{"formula": "Sr6AgIn", "sg": "C2/m", "case": "neutral Ag vacancy, 32-atom cell, from the pure elements", "xc": "r²SCAN", "defect formation enthalpy ΔH_f [eV]": 0.56}
{"formula": "YAP (YAlO3)", "case": "W_Al, 1 in 8", "xc": "mTASK", "remark": "doubtful: differences from other cells or methods may come from unequal k-meshes, smearings or other settings", "maximum local spin moment [μ_B]": 2.302}
{"formula": "trigonal Ru4RhNi(11-20)", "sg": "P3m1, No. 156", "case": "5.3 Å film", "xc": "r2SCAN+rVV10", "remark": "doubtful", "magnetic moment per atom [Bohr magnetons per atom]": 0.45}
{"formula": "orthorhombic Ag2CdSnS4", "sg": "Pmn21, No. 31", "case": "Zn_Ag, 1 in 8", "xc": "vdW-DF2", "remark": "doubtful: it includes the strain energy of another functional's geometry", "substitution energy [eV]": -0.71}
{"formula": "cubic TiCoNiCu", "sg": "F-43m, No. 216", "case": "Pt_Ni, 1 in 8", "xc": "mBEEF", "remark": "doubtful: it includes the strain energy of another functional's geometry", "substitution energy [eV]": -0.90}
{"formula": "monoclinic In3Al2GaN5As", "sg": "Cm, No. 8", "xc": "r²SCAN", "volume [Å³ per atom]": 14.7}
{"formula": "monoclinic NaNiO2(010)", "sg": "P21/c, No. 14", "case": "6.0 Å film", "xc": "HSE06", "ionization potential [eV]": 5.09}
{"formula": "Co7Al12", "sg": "P-1", "case": "Ge substituting for Al (site 4 of 6), 1 in 24", "xc": "HSE06", "remark": "doubtful: it includes the strain energy of another functional's geometry", "substitution energy [eV]": -0.06}
{"formula": "BaCa3Al8", "sg": "Cm", "case": "Sn substituting for Al (site 2 of 4), 1 in 24", "xc": "r²SCAN", "substitution energy [eV]": -0.23}
{"formula": "tetragonal RhHg2", "sg": "P4/mmm, No. 123", "case": "Cd_Hg, 1 in 16", "xc": "WC", "density of electronic states g(E) within roughly 0.4 eV on either side of the Fermi level [states/eV per atom]": 0.403}
{"formula": "Na2PtS2", "sg": "Immm", "case": "(010) surface, 6.6 Å film", "xc": "PBEsol", "EA [eV]": 3.21}
{"formula": "tetragonal ordered K1.5Rb0.5CuAuCl2Br4", "sg": "P-4m2, No. 115", "xc": "HSE06", "E_f [eV atom⁻¹]": -1.05}
{"formula": "Zr3Nb2Sn3", "sg": "P63/mcm", "case": "Cd substituting for Sn, 1 in 12", "xc": "HSE06", "substitution energy [eV]": 1.48}
{"formula": "tetragonal CaPdCuGa2(100)", "sg": "I-4m2, No. 119", "case": "4.2 Å film", "xc": "HISS", "remark": "doubtful: it includes the strain energy of another functional's geometry", "γ_surf [J/m^2]": 0.99}
{"formula": "hexagonal LaPd2Ga", "sg": "P63/mmc, No. 194", "xc": "HISS", "calculated bandgap [eV]": 0.00}
{"formula": "rock salt USb(001)", "case": "9.1 Å film", "xc": "r²SCAN", "density of electronic states g(E) within roughly 0.2 eV on either side of the Fermi level [states/eV per atom]": 1.336, "spin polarization near the Fermi level [%]": 86.45, "maximum local spin moment [μ_B]": 2.785}
{"formula": "monoclinic ordered Hf0.25Zr0.25Ti0.5Se2", "sg": "C2/m, No. 12", "case": "atomically thin sheet, 1 layer", "xc": "rVV10", "work function [eV]": 5.42}
{"formula": "tetragonal Y2TiPd9", "sg": "P4/mmm, No. 123", "xc": "r²SCAN", "a [Å]": 4.028, "c [Å]": 12.09}
{"formula": "Cd2HgZn2Se5", "sg": "R3m", "case": "(11-20) surface, 8.3 Å film", "xc": "HISS", "remark": "doubtful: it includes the strain energy of another functional's geometry", "γ_surf [J/m^2]": 0.29}
{"formula": "monoclinic Fe7Ga3(100)", "sg": "C2/m, No. 12", "case": "12.7 Å film", "xc": "PBEsol+DMFT", "maximum long-time d-shell magnetic moment in the paramagnetic phase [μ_B]": 2.440, "maximum short-time (τ = 0) d-shell moment [μ_B]": 2.687}
{"formula": "YSi2", "sg": "P6/mmm", "case": "As substituting for Si, 1 in 24", "xc": "PBEsol", "substitution energy [eV]": 0.15}
{"formula": "cubic BaRu4Sb12", "sg": "Im-3, No. 204", "case": "Pt_Ru, 1 in 8", "xc": "r²SCAN", "density of electronic states g(E) within roughly 0.4 eV on either side of the Fermi level [states/eV per atom]": 0.448}
{"formula": "rock salt SnSe(110)", "case": "12.6 Å film", "measured": "SnSe (orthorhombic (GeS-type, Pnma)): ionisation energy 4.92 eV ((100) face, XPS secondary cut-off)", "xc": "PBEsol", "ionization potential [eV]": 4.46}
{"formula": "monoclinic Y3Ni7Ge4", "sg": "C2/m, No. 12", "xc": "HSE06", "density of electronic states g(E) within roughly 0.4 eV on either side of the Fermi level [states/eV per atom]": 0.457}
{"formula": "BaPd4SnP2", "sg": "P4/mmm", "case": "neutral P-on-Sn antisite, 32-atom cell, from the pure elements", "xc": "SevenNet-0 (machine-learned potential)", "defect formation enthalpy ΔH_f [eV]": 0.13}
{"formula": "tetragonal HfTiMoNi(110)", "sg": "P4mm, No. 99", "case": "9.0 Å film", "xc": "PBEsol", "density of electronic states g(E) within roughly 0.2 eV on either side of the Fermi level [states/eV per atom]": 1.169}
{"formula": "orthorhombic ordered Cd0.2Zn0.8S0.6Te0.4(010)", "sg": "Imm2, No. 44", "case": "8.1 Å film", "xc": "r²SCAN", "calculated bandgap [eV]": 1.38}
{"formula": "tetragonal TiGaAl(001)", "sg": "I41/amd, No. 141", "case": "18.0 Å film", "xc": "LDA", "γ_surf [J/m^2]": 1.85}
{"formula": "triclinic RbCl3", "sg": "P-1, No. 2", "case": "S_Cl (site 2 of 3), 1 in 18", "xc": "HSE06", "calculated largest energy gap near the Fermi level [eV]": 2.133, "calculated HOMO-LUMO gap [eV]": 2.133, "total spin magnetic moment of the cell [μ_B]": 1, "maximum local spin moment [μ_B]": 0.464}
{"formula": "tetragonal GaAl2AsSb2", "sg": "I-4m2, No. 119", "case": "Sn_Ga, 1 in 5", "xc": "optB88-vdW", "remark": "doubtful: it includes the strain energy of another functional's geometry", "substitution energy [eV]": 1.11}
{"formula": "SrPtO3", "sg": "Cmcm", "case": "neutral O vacancy (4-fold site), 30-atom cell", "xc": "LAK", "calculated HOMO-LUMO gap [eV]": 0.000}
{"formula": "tetragonal MoGaO4", "sg": "I41/a, No. 88", "xc": "MACE-MPA-0 (machine-learned potential)", "isotropic shear modulus μ (Hill approximation) [GPa]": 65.42, "Hill-averaged Young's modulus [GPa]": 177.5, "ω_max(Γ) of the simulation cell [cm⁻¹]": 667.0, "Voigt-Reuss-Hill Poisson ratio ν_VRH": 0.356, "polycrystalline longitudinal elastic wave velocity v_l [km/s]": 6.885, "transverse elastic wave velocity in the polycrystal [km/s]": 3.252}